Simulation summary

SrHfSe3 (Cmcm) by DFT (r2SCAN) → volume 27 Å³/atom
AlCu<sub>2</sub>Ti (P6<sub>3</sub>/mmc, #194), (0001) in-plane biaxial strain of -0.75% by r2SCAN-L → volume 14 Å³/atom; vs measured: unstrained AlCu2Ti (Fm-3m): volume = 13.66 Å³/atom (diffraction)
Fe<sub>3</sub>InSn<sub>2</sub> (P6/mmm, #191), under 16 GPa pressure by MACE-MPA-0 (machine-learned potential) → volume 16 Å³/atom
Hf<sub>6</sub>Zn<sub>7</sub> (R-3m, #166) by hybrid DFT (HSE06) → volume 18 Å³/atom